Computed values

formula  symmetry  theory  result  lab value
HgAl2Te4  I-4  hybrid DFT (HSE06)  calculated direct gap Eg^dir 1.93 eV; calculated density 5.52 g/cc; E_hull (compound itself excluded from the hull) -33 meV/atom  density = 5.81 g/cm³ (defect chalcopyrite, structure assignment marked uncertain)
tilasite (CaMg(AsO4)F)  -  hybrid DFT (HSE06)  calculated Eg 6.3 eV  -
Cu3 K2 O6 Sc1  R-3m, rhombohedral  DFT (r2SCAN)  calculated Eg 0.2 eV  -
CsRh3Pb5  P6/mmm  DFT (r2SCAN)  volume 30 Å^3/atom  -
Li5Ca3MnN6  P21/m  derived from the RPA on formation and cohesion (on PBEsol's orbitals)  random-phase approximation (RPA) formation energy E_f normalized per N atom -1.61 eV  -
Al2 Be1 O4  P21/m, monoclinic  DFT (r2SCAN)  formation energy per atom -3.2 eV atom⁻¹  Al2 Be1 O4 (chrysoberyl, Pnma): formation enthalpy = -2300.8 kJ/mol (298.15 K)
Br2 Mn1  C2/m, monoclinic  r2SCAN+U+rVV10  volume 27 Å^3/atom  -
AgI2  R-3m  r2SCAN+rVV10  volume 34 Å^3/atom  -
As1 P2 Sc4  I-42d, tetragonal  DFT (r2SCAN)  calculated Eg 0.0 eV  -
Al1 Li1 S2  P41212, tetragonal  hybrid DFT (HSE06)  volume 21 Å^3/atom  -
As2 Ba2 Cd1  I4/mmm, tetragonal  HSE06 under pressure (with r2SCAN's cells and pressures)  derivative of the HSE06 energy gap with respect to ln V 3.83 eV; dE_g/d ln V of the lowest direct gap (HSE06) 0.61 eV  -
Ba2ThHfO6  C2/m  DFT (r2SCAN)  magnetic moment 0.0 μB/atom  -
Ag1 F6 Li1 Zn1  P-31c, trigonal  DFT (r2SCAN)  volume 11 Å^3/atom  -
Ga1 Pt3  P4/mbm, tetragonal  DFT (r2SCAN)  magnetic moment 0.0 μB/atom  -
As1 Cr1 Ni1  Pnma, orthorhombic  DFT (PBE)  calculated density 7.67 g/cc; cohesive energy (E_coh) 4.16 eV atom⁻¹; electronic DOS g(EF) 0.23 per eV per atom  -
NaCrSiO4  P1  DFT (PBE)  largest atomic magnetic moment 2.24 μB; magnetic polarization J 0.00 T; magnetic energy difference ΔE = E_other − EFM (lowest-energy other order) -127 meV per magnetic atom  -
Ac1 Ge1 Tc1  P4/nmm, tetragonal  DFT (r2SCAN)  calculated density 9.07 g/cc; cohesive energy (E_coh) 5.00 eV atom⁻¹; electronic DOS g(EF) 0.596 per eV per atom  -
Be14 C5 N3  R-3m, rhombohedral  DFT (r2SCAN)  calculated density 2.52 g/cc; E_hull (compound itself excluded from the hull) 143 meV/atom; cohesive energy (E_coh) 5.26 eV atom⁻¹; electronic DOS g(EF) 0.15 per eV per atom  -
Fe2 Ru1 V1  P4mm, tetragonal  DFT (r2SCAN)  largest atomic magnetic moment 3.11 μB; magnetic polarization J 1.12 T; magnitude of the spin polarisation P at the Fermi energy 38 %  -
Cr1 N4 Nb1 Sc2  P63/mmc, hexagonal  DFT (r2SCAN)  formation energy per atom -1.7 eV atom⁻¹  -
Cr1 Ge1 Zr1  Pnma, orthorhombic  DFT (PBE)  magnetic moment 0.0 μB/atom  -
Ag1 Cl4 Cs2  P21/m, monoclinic  hybrid DFT (HSE06)  largest atomic magnetic moment 0.38 μB; magnetic polarization J 0.00 T; magnetic energy difference ΔE = E_other − EFM (lowest-energy other order) 0.0 meV per magnetic atom  -
CoMnO4H  P2/m  DFT (PBE)  largest atomic magnetic moment 2.24 μB; magnetic polarization J 0.00 T; magnetic energy difference ΔE = E_other − EFM (lowest-energy other order) -74 meV per magnetic atom  -
Bi1 La1 O2 Se1  Cmcm, orthorhombic  HSE06+D3  volume 18 Å^3/atom  -
F3 K1 Mo1  I4/mcm, tetragonal  hybrid DFT (HSE06)  calculated Eg 2.2 eV  -
Cl2 F2 Sn1  Cmce, orthorhombic  DFT (r2SCAN)  formation energy per atom -1.9 eV atom⁻¹  -
Ag2 Hf1 Te4 Zn1  P-42m, tetragonal  HSE06, on r2SCAN's cells  pressure coefficient of the HSE06 band gap -60.2 meV per GPa  -
brucite-type Ni(OH)2  -  DFT (PBE)  volume 8 Å^3/atom  volume = 7.80 Å³/atom (293 K, diffraction)
CoNiGa2  Fm-3m  DFT (r2SCAN)  largest atomic magnetic moment 1.18 μB; magnetic polarization J 0.33 T; magnitude of the spin polarisation P at the Fermi energy 23 %; magnetic energy difference ΔE = E_other − EFM (lowest-energy other order) 35 meV per magnetic atom  -
P2 Si1  P-42m, tetragonal  DFT (r2SCAN)  volume 18 Å^3/atom  P2 Si1 (Pa-3): volume = 15.36 Å³/atom (diffraction)
Cl2 Cr1 F4 Fe1  P42nm, tetragonal  r2SCAN+U  calculated density 3.61 g/cc  -
Al2 Se3  P1, triclinic  HSEsol  calculated direct gap Eg^dir 3.01 eV; calculated density 3.94 g/cc  Al2 Se3 (defect wurtzite, P63mc): band gap = 3.1 eV (300 K), density = 3.91 g/cm³